DFT results

monoclinic CdCu2GeSSe2Te (space group Cm, no. 8) was studied in GW (G0W0 from HSE06), where its calculated VBM–CBM gap equals 0.80 eV.
Within HSE06, cubic potassium lithium antimonide (K2LiSb) (space group F-43m, no. 216) is found to have a ΔHf of -0.45 eV atom⁻¹.
Within PET-OMat-S (machine-learned potential), trigonal Zr2Ru3Sn intermetallic (space group P-3m1, no. 164) is found to have a Voigt–Reuss–Hill shear modulus of 90.90 GPa, a Young's modulus (Voigt–Reuss–Hill average) of 233.5 GPa, a c11 of 298.9 GPa, a c12 of 117.0 GPa, a c13 of 125.6 GPa and a c33 of 289.7 GPa.
Within PBEsol, monoclinic CGe3Pb2 (space group Cm, no. 8) (external pressure of 6 GPa) is found to have a mean atomic volume of 21.9 Å³ per atom.
tetragonal Li4Rb4Se3Te (space group I4mm, no. 107) was studied in PBEsol, where its longitudinal wave speed cL in a polycrystal equals 3.257 km s⁻¹, its polycrystalline transverse sound velocity equals 1.883 km s⁻¹ and its ΘD (elastic) equals 206.9 K.
LiYPdGe (space group F-43m) (on the lattice of LiYPdSn) was studied in LDA, where its calculated VBM–CBM gap equals 0.41 eV.
When BeSe (zincblende, F-43m) is measured, the smallest direct gap is 5.5 eV (direct gap at zone centre). trigonal beryllium selenide (space group P-3m1, no. 164) was studied in LDA, where its calculated Eg^dir equals 4.106 eV.
NbW4Mo (space group C2/m) was studied in PET-OMAD-S (machine-learned potential) (remark: without LO-TO splitting), where its maximum zone-center phonon frequency (no LO-TO splitting) equals 261 cm⁻¹.
Pb5HgSe6 (space group C2/m) was studied in PBEsol, where its lowest optical phonon frequency at Γ (imaginary shown as negative) equals 24.69 cm⁻¹.
Within optB88-vdW, 2H-germanium (+2% uniaxial deformation along [1-100]) is found to have an E_strained − E_unstrained of 3.083 meV atom⁻¹ and a σ_uniaxial (tensile > 0) of 2.096 GPa.
tetragonal TiTaCoAl5 intermetallic (space group P4/mmm, no. 123) was studied in AM05 (remark: not the ground state), where its magnetization M equals 0.24 μB per atom.
rhombohedral ordered Hg0.8Zn0.2Se (space group R3m, no. 160) was studied in PBEsol, where its c44 equals 14.06 GPa, its ν (Hill average) equals 0.366, its longitudinal wave speed cL in a polycrystal equals 3.119 km s⁻¹, its polycrystalline transverse sound velocity equals 1.432 km s⁻¹ and its ΘD (elastic) equals 158.9 K.
Within PBE0, triclinic manganese platinum sulfide (MnPtS4) (space group P-1, no. 2) (remark: doubtful) is found to have a calculated VBM–CBM gap of 0.80 eV.
tetragonal Cd2GeTe4 (space group I-4, no. 82) was studied in r2SCAN, where its lowest optical phonon frequency at Γ (imaginary shown as negative) equals 43.81 cm⁻¹.
Within HSE06, cubic AlAu3 intermetallic (space group Pm-3m, no. 221) is found to have a ΔHf of -0.20 eV atom⁻¹.
Within HSE06, trigonal tantalum molybdenum zinc carbide (Ta3MoZn2C2) (space group P3m1, no. 156) is found to have a ΔHf of -0.39 eV atom⁻¹.
Within AM05, B20 NiSi (space group P213) is found to have a density of electronic states g(E) within roughly 0.2 eV on either side of the Fermi level of 0.329 states/eV per atom.
tetragonal potassium indium bromide (K3In2Br5) (space group I4/mmm, no. 139) (sheared by +3.38% between the [110] and [001] axes) was studied in BLYP, where its E_strained − E_unstrained equals 0.744 meV atom⁻¹ and its σ_shear equals 0.181 GPa.
tetragonal lithium strontium silver oxide (LiSr2AgO4) (space group P4/mmm, no. 123) (+1.5% uniaxial deformation along [001]) was studied in HSE06 (remark: without LO-TO splitting), where its maximum zone-center phonon frequency (no LO-TO splitting) equals 605 cm⁻¹.
Nb4AuC2S (space group P-6m2) was studied in HSE06 (remark: doubtful: it includes the strain energy of another functional's geometry), where its ΔHf equals -0.76 eV atom⁻¹.
Within HISS, Mg3InGe8 (space group R-3m) is found to have a mean atomic volume of 21.4 Å³ per atom.
FeNiSi8 (space group Cmmm) was studied in r2SCAN, where its bulk modulus B0 equals 146 GPa.
monoclinic BaCaLaNbO6 (space group Cm, no. 8) was studied in PBEsol (remark: doubtful), where its hole eff. mass (directional harmonic avg.) equals 1.432 m0.
rhombohedral BGa3P4 (space group R3m, no. 160) (-1% uniaxial deformation along [0001]) was studied in r2SCAN, where its lowest optical phonon frequency at Γ (imaginary shown as negative) equals 72.68 cm⁻¹.
Sr4N2HBr (space group R-3m) was studied in TPSS, where its calculated Eg^dir equals 1.965 eV.
Within LDA, Co2NiCu3Sn6 (space group R-3) is found to have a density of electronic states g(E) within roughly 0.4 eV on either side of the Fermi level of 0.588 states/eV per atom.
CdZn3Hg2S5Se (space group Cm) (on the lattice of MgZn3Hg2S5Se) was studied in PET-MAD-S 1.6 (machine-learned potential) (remark: without LO-TO splitting), where its maximum zone-center phonon frequency (no LO-TO splitting) equals 324 cm⁻¹.
Within SG4, Sn5SSe3Te (space group R3m) (+1.5% uniaxial strain along [0001]) is found to have a mean atomic volume of 26.4 Å³ per atom.
Experiment gives unstrained Fe3Ge (Pm-3m) an ordered moment of 2.2 μB (for Fe, by magnetisation measurements). Within r2SCAN, cubic iron germanide (Fe3Ge) (space group Pm-3m, no. 221) (ε = -3% along [111], all other strain components zero) is found to have a density of electronic states g(E) within roughly 0.2 eV on either side of the Fermi level of 0.419 states/eV per atom, a mean carrier speed at the Fermi energy of 5.049 10⁵ m/s, a spin polarization around the Fermi energy of 8.03 %, a highest spin moment of any atom of 2.694 Bohr magnetons and a σ_uniaxial (tensile > 0) of -10.38 GPa.
BaZnSiGe2 (space group I4mm) was studied in LDA, where its mean atomic volume equals 20.6 Å³ per atom.
Zr2Hf3Ir (space group R-3m) was studied in r2SCAN (remark: without LO-TO splitting), where its maximum zone-center phonon frequency (no LO-TO splitting) equals 209 cm⁻¹.
Ta3OsRu2Fe3Zn3 (space group Imm2) was studied in HISS, where its magnetization M equals 0.35 μB per atom.